Task: estimate the hybrid DFT (HSE06) result for Al₅SiSr₄ in Amm2.
Answer: volume 29.3 Å³/atom

Q: What does BLYP give for Al₂Au₅Ca₂ in P4/mmm (+0.5% (100) biaxial strain)?
A: The volume is 22.4 Å³/atom.

Task: estimate the PBEsol+DMFT result for Co₂Cu₂Ti in R3̄m.
Answer: largest lasting moment of a d shell in the paramagnet 0.344 μB, largest instantaneous moment of a d shell 1.645 μB and mass enhancement of the quasiparticles 1.528

Task: estimate the hybrid DFT (HSE06) result for Mo₂S₂Se₄Sn in P3m1 (remark: doubtful: the gap is so narrow that the bands may be inverted).
Answer: electron effective mass 0.65 m_e

Task: estimate the PET-OMat-S (machine-learned potential) result for Ca₃FeNb₂O₉ in P3̄m1.
Answer: volume 12.7 Å³/atom

Q: What does hybrid DFT (HSE06) give for L10 NiPt (+4.5% [001]/[100] shear strain) (remark: doubtful: the cells may be in different spin or electronic states, so their differences needn't come from the stated change)?
A: The density of states within about 0.2 eV of the Fermi level is 0.388 states/eV per atom, the spin polarisation near the Fermi level is -43.23 %, the largest spin moment on one atom is 1.377 μB, the energy relative to the unstrained cell is -4.389 meV/atom and the shear stress is 5.333 GPa.
When unstrained Ni0.5Pt0.5 (alloy, Fm-3m) is measured, the ordered moment is 0.28 μB (for Ni, magnetic diffuse neutron scattering).

Q: What does hybrid DFT (HSE06) give for tetragonal tungsten bronze K₃Li₂Nb₅O₁₅ in P4/mbm (-1.5% (110) biaxial strain)?
A: The calculated smallest direct gap is 3.612 eV, the hole mass (harmonic mean over directions) is 1.904 m_e, the energy relative to the unstrained cell is 7.341 meV/atom and the mean in-plane stress, positive in tension is -6.356 GPa.
As measured, unstrained K3Li2Nb5O15 (P4bm) has a band gap of 3.2 eV (298 K).

Task: estimate the DFT-PBEsol result for Pb₄Se₇Zn₃ in R3m.
Answer: density 7.883 g/cm³, mean distance to the nearest neighbour 2.825 Å, lattice constant a 4.031 Å, lattice constant c 70.84 Å and mean distance from the Se site to its 6 nearest neighbours 2.882 Å

Task: estimate the DFT (r2SCAN) result for BMn₂Ta in Cmcm.
Answer: volume 10.9 Å³/atom

Q: What does r2SCAN-L give for B₂BaO₇Sc₂ in Cmcm (remark: doubtful: it includes the strain energy of another functional's geometry)?
A: The formation energy is -3.11 eV/atom.

Q: What does DFT (LDA) give for silver thioaluminate in P4₂/m (remark: doubtful: it includes the strain energy of another functional's geometry)?
A: The formation energy is -0.65 eV/atom.

Q: What does SG4 give for Cd₃Ru₂Y in P6/mmm (at a pressure of 20 GPa)?
A: The volume is 17.2 Å³/atom.